Simulation summary

Task: estimate the rev-vdW-DF2 result for B1 I3 in P6_3/m, hexagonal (at 2 GPa).
Answer: electron effective mass 0.98 m_e

Task: estimate the PBEsol+SOC result for Ga1 Mn2 Zn1 in P4/mmm, tetragonal.
Answer: magnetic moment per atom 1.30 μB per atom

Task: estimate the MACE-MPA-0 (machine-learned potential) result for Ti4GaC2Se in P-6m2.
Answer: elastic stiffness c44 108.6 GPa, Hill-averaged Poisson ratio 0.225, longitudinal sound speed in the polycrystalline material 7.243 km s⁻¹, transverse elastic wave velocity in the polycrystal 4.314 km s⁻¹ and Debye temperature ΘD from the average sound velocity 595.4 K

Task: estimate the SCAN+rVV10 result for Hf1 N8 Si5 in I-4, tetragonal (+3% biaxial strain in the (001) plane).
Answer: V/N 10.5 Å³ per atom

Q: What does PBEsol give for hexagonal close-packed Ni (+3% uniaxial strain along [0001], other dimensions held)?
A: The density of electronic states g(E) within roughly 0.2 eV on either side of the Fermi level is 1.972 states/eV per atom, the average electron speed at the Fermi level is 2.197 10⁵ m/s, the spin polarization near EF is -82.70 %, the largest atomic spin magnetic moment is 0.635 Bohr magnetons, the total energy per atom referenced to zero strain is 10.21 meV per atom and the stress along the uniaxial loading direction (positive for tension) is 10.58 GPa.
Measurements on unstrained Ni (fcc, Fm-3m) find an ordered moment of 0.6 μB (for Ni, 0 K, neutron diffraction).

Q: What does HSE06+D3 give for C16H10HgN4S4 in C2, monoclinic (at 1 GPa)?
A: The unit-cell edge length a is 22.88 Å, the cell length b is 4.831 Å, the c is 7.934 Å, the density is 2.356 g/cm^3, the mean nearest-neighbor separation is 1.257 Å and the shortest S–X distance (X in the first shell) is 1.629 Å.
Measurements on C16H10HgN4S4 (C2) find a = 23.066, b = 5.003, c = 8.022 Å (single crystal, 105 K, single-crystal diffraction, on the paper's own axes).

Q: What does rVV10 give for Bi2 Ga2 S3 Te3 in Pm, monoclinic?
A: The formation energy per atom is -0.30 eV/atom.

Q: What does GFN1-xTB (tight binding) give for Co3 Ni2 Ru1 Si4 in C2/m, monoclinic?
A: The V/N is 12.9 Å³ per atom.

Q: What does r2SCAN+rVV10 give for As2 Y3 in R-3m, rhombohedral?
A: The formation energy per atom is -1.38 eV/atom.

Q: What does LDA give for Se2 Si1 in Ibam, orthorhombic (+0.75% uniaxial strain along [100])?
A: The theoretical minimum direct band gap is 2.304 eV.

Q: What does r2SCAN give for Co1 Nb2 Ru5 Ta2 in Cm, monoclinic (Cm order with 60% unlike pairs)?
A: The density of electronic states g(E) within roughly 0.4 eV on either side of the Fermi level is 0.578 states/eV per atom and the energy relative to the Cm ordering with 80% unlike pairs is -0.259 meV per atom.

Task: estimate the r2SCAN result for C3H9ClSi in P2_1/m, monoclinic (+1.8% shear strain between [001] and [010]).
Answer: electron effective mass 0.54 m_e

Task: estimate the r2SCAN result for Li3YSb2 in P-3m1.
Answer: V/N 21.3 Å³ per atom

Q: What does AM05 give for C3 Lu1 Y3 in Cc, monoclinic?
A: The electron effective mass is 0.15 m_e.

Q: What does PBEsol give for rock-salt RbF?
A: The theoretical bandgap energy is 5.62 eV.
In the lab, it shows a band gap of 10.0 eV (approximate value).

Q: What does LDA give for La1 Na1 O6 Zr2 in R3, rhombohedral?
A: The theoretical minimum direct band gap is 3.955 eV.